* VScBr6 (P-31m): vdW-DF-cx density of states within about 0.2 eV of the Fermi energy 0.744 states/eV per atom, spin polarization near E_F 100 %, max. atomic spin moment m_s 1.848 μ_B
* Ti2ZrHfO8 (Imm2): PBEsol volume per atom 11.5 Å3/atom
* Zr2LaBaO6 (Fm-3m): PBE theoretical band gap E_g 0.00 eV
* zinc-blende CdS (F-43m): PBE (remark: doubtful) direction-averaged optical dielectric constant 6.295, n_avg (long-wavelength limit, mean over directions) 2.509; vs observed: electronic permittivity = 5.27 (zincblende), refractive index = 2.5 (hawleyite, at 589 nm)
* 4H-Ge (P63/mmc), +5.4% shear strain between [1-100] and [11-20]: HSE06 (remark: doubtful: the step to a band edge, which was taken from another method's bands, may not hold here) theoretical band gap E_g 0.00 eV
* Zr2LaNaO6 (P4/mmm): r2SCAN volume per atom 13.9 Å3/atom
* ZnCNi3 (Pm-3m), (001)-plane biaxial strain: +3%: PBE volume per atom 11.1 Å3/atom
* manganese(II) bromide (C2/m), with the lattice vectors of MnCl2: HSEsol net spin moment 0.00 Bohr magnetons per atom
* LiMgNdHg (F-43m): PET-OMat-S (machine-learned potential) (remark: not the ground state) incompressibility 39 GPa
* wurtzite zinc sulfide: PBE static dielectric constant 9.2; vs observed: ZnS (β, F-43m): static permittivity = 8.3
* Ga3In5Se8 (P3m1), shear strain of +3.6% between the [0001] and [1-100] directions: LDA theoretical band gap E_g 0.18 eV
* titanium dioxide-II (Pbcn): PBE volume per atom 10.5 Å3/atom; vs observed: TiO2 (P42/mnm): volume = 10.41 Å³/atom (diffraction)
* V3GeTe5Se (Fmm2): PET-MAD-S 1.6 (machine-learned potential) Voigt–Reuss–Hill shear modulus 50.73 GPa, Young's modulus E in the Hill approximation 126.8 GPa, ν (Hill average) 0.250, isotropic aggregate V_P 4.523 km s⁻¹, transverse sound velocity v_t of the polycrystalline aggregate 2.612 km s⁻¹, Debye temperature (elastic) 312.7 K
* BaFe2SnO6 (R3): PBE+U max. atomic spin moment m_s 4.062 μ_B
* TiYGe (P4/nmm), (001)-plane biaxial strain: -1.2%: PBEsol volume per atom 20.0 Å3/atom; vs observed: unstrained TiYGe (P4/nmm): volume = 20.85 Å³/atom (diffraction)
* zinc-blende AlP (F-43m): r²SCAN+D3(BJ) volume per atom 20.3 Å3/atom
* Ga2Cs2Br3Cl3 (Fmm2): LDA directionally averaged hole effective mass (harmonic mean) 0.479 m_0
* AgMo (Cmmm): MACE-MPA-0 (machine-learned potential) volume per atom 16.6 Å3/atom
* Pd3GdB (Pm-3m): PBEsol formation energy per atom -0.61 eV per atom
* LiCo6Bi4 (P-6m2): PBE (remark: doubtful) formation energy per atom 0.36 eV per atom
* TiZrBa2O6 (P4/mmm), (100)-plane biaxial strain: +3%: PBE (remark: doubtful) directionally averaged hole effective mass (harmonic mean) 1.310 m_0, strain energy per atom 22.94 meV/atom
* Co6MoTi (P-6m2): EAM (force field) volume per atom 12.4 Å3/atom
* elpasolite Cs2LiLaBr6 (Fm-3m): SevenNet-0 (machine-learned potential) (remark: without LO-TO splitting) highest Γ-point phonon frequency 165 cm-1
* Hf3PbCa2O9 (P4/mmm), with the lattice vectors of Sr2PbHf3O9: r2SCAN theoretical band gap E_g 3.18 eV